Computed values

formula  space group  system  method  remark  theoretical direct gap E_g,dir [eV]  measured
CsScS₂  P6₃/mmc, hexagonal  at 1 gigapascals  DD-RSH-CAM  -  4.188  -
Rb₂PbCl₄  C2/m, monoclinic  -  HSE  doubtful: it relaxed to a cell whose proportions differ from the given one's by over 8%  4.464  -
Ga2Al4N3P3  Cm  +1% biaxial strain in the (100) plane  AM05  -  0.387  -
Ag2PbSnO4  P-6m2  on the lattice of Na2PbSnO4  r²SCAN  doubtful: the gap is so narrow that the bands may be crossed or inverted  0.854  -
C₁₄H₁₈Br₂At₂N₂  P1̄, triclinic  -  r2SCAN0  -  4.276  -
SnSb₆Te₁₀  R3̄m, rhombohedral  -  HSE06+D3(BJ)  -  0.423  -
Na3VTe4  R3m  at 3 GPa  sX-LDA  -  0.619  -
beta-MoSi₂  -  -  SOGGA11  doubtful: the gap is so narrow that the bands may be crossed or inverted  0.485  -
C₆H₈N₁₀O₁₀  P1̄, triclinic  -  TASK  -  3.021  -
C₈H₆S₂  P2₁/c, monoclinic  [001]–[010] shear strain: +2.4%  CAM-B3LYP  -  6.282  -
In7AlSb8  Amm2  -2% uniaxial strain along [010]  r²SCAN  -  0.214  -
NaSbS2  C2/c  -  HSE  -  1.649  NaSbS2 (alloy, Fm-3m): smallest direct gap = 2.0 eV (film, optical absorption)